r2SCAN meta-GGA gives stannite Cu2HgSnTe4 an enthalpy of formation of -0.19 eV atom⁻¹. r2SCAN meta-GGA predicts that HfMnN in #11 has an enthalpy of formation of -1.24 eV atom⁻¹. r2SCAN meta-GGA gives TlAlW2O8 in P-3m1 a cell volume per atom of 16.6 A^3/atom. r2SCAN+U gives the point defect V_O[0] in Cs8Fe8O48Si15Sn in #1 (O-rich regime) a defect formation enthalpy ΔH_f of 2.73 eV. r2SCAN meta-GGA predicts that rhombohedral NiS(12-32) surface has an E_surf of 0.65 J/m2. r2SCAN meta-GGA predicts that Be6Ge5P12Pb in #1 has a theoretical band gap with SOC of 0.93 eV. r2SCAN meta-GGA gives CdCuS3Sc in #160 a G-modulus of 26 GPa and a Young's modulus of 70 GPa. r2SCAN meta-GGA predicts that HfIn2N9Y6 in #162 has a G-modulus of 111 GPa and a Young's modulus of 278 GPa. r2SCAN meta-GGA gives BeSe2Zn in #26 a net spin moment of 0.00 μB per atom. r2SCAN0 gives NdO4Ta in #15 a static k value of 17.9. As measured, it has a static permittivity of 18.7 (M-type fergusonite, I2/a, ceramic, 300 K, infrared reflectivity fit). r2SCAN+rVV10 gives Co2Sb3As3 in R-3 a net spin moment of 0.00 μB per atom. HSE06 hybrid DFT gives FeLaMgO6Sr in #11 a theoretical E_gap of 2.24 eV. r2SCAN meta-GGA gives B2 LuRh(211) surface an E_surf of 1.75 J/m2. QSGW with the vertex predicts that AlInO3 in #194 has a vertex-corrected QSGW band gap of 5.57 eV and a lowest direct QP bandgap (QSGW incl. vertex correction) of 6.02 eV. r2SCAN meta-GGA gives C9Mo2Nb9 in #2 a density of 7.79 g/cm³, a formation energy ΔE_cp relative to the most competing phases of 28 meV atom⁻¹, an atomization energy per atom of 7.46 eV atom⁻¹ and a D(E_F) of 0.33 per eV per atom. r2SCAN meta-GGA gives the point defect V_O[0] in Ba8HfLu3O24Ta4 in #221 (O-rich regime) a defect formation enthalpy ΔH_f of 6.92 eV. r2SCAN+rVV10 predicts that In2S2Se in #160 has a cell volume per atom of 25.1 A^3/atom. r2SCAN meta-GGA predicts that the (001) surface of MoGaAl in Fdd2 has an E_surf of 1.85 J/m2. r2SCAN+rVV10 predicts that BeGeLi2Se4 in #31 has a net spin moment of 0.00 μB per atom. r2SCAN+rVV10 gives In2Se4Si in #23 a density of 4.72 g/cm³, a formation energy ΔE_cp relative to the most competing phases of 98 meV atom⁻¹ and an atomization energy per atom of 3.51 eV atom⁻¹. r2SCAN+rVV10 predicts that Se3Sn2 in #11 has a net spin moment of 0.00 μB per atom. r2SCAN meta-GGA predicts that AuBi4Mo2O16Re in #1 has a net spin moment of 0.00 μB per atom. r2SCAN meta-GGA gives CsMgN3W in #20 a cell volume per atom of 22.9 A^3/atom. r2SCAN+D4 predicts that MoTe2 in P-62c has a density of 7.15 g/cm³ and a formation energy ΔE_cp relative to the most competing phases of 17 meV atom⁻¹. Measurements on MoTe2 (hexagonal, P63/mmc) find a density of 7.7 g/cm³ (298 K). r2SCAN meta-GGA predicts that Ge4O12Sr2Te in #125 has a cell volume per atom of 14.2 A^3/atom. r2SCAN meta-GGA predicts that Mg3NZn(210) surface in #221 has an E_surf of 1.14 J/m2. HSE06 hybrid DFT predicts that Rb3W2O8 in C2/m has a cell volume per atom of 19.8 A^3/atom. r2SCAN+rVV10 gives ordered RuSe1.5S0.5 in #4 a density of 7.73 g/cm³, a formation energy ΔE_cp relative to the most competing phases of 22 meV atom⁻¹ and an atomization energy per atom of 4.67 eV atom⁻¹. RPA on RPBE's orbitals, for r2SCAN's lowest face gives Ruddlesden-Popper O4Sr2Zr a γ_RPA of 0.97 J/m2. r2SCAN meta-GGA predicts that Ni2Pd3W2 in #71 has a cell volume per atom of 13.8 A^3/atom. rev-vdW-DF2 predicts that BiSe6Sn5 in #38 has a density of 6.54 g/cm³, a formation energy ΔE_cp relative to the most competing phases of 40 meV atom⁻¹ and a D(E_F) of 0.29 per eV per atom. r2SCAN meta-GGA gives the (101) surface of SnGeSiO6 in P42nm an E_surf of 0.78 J/m2.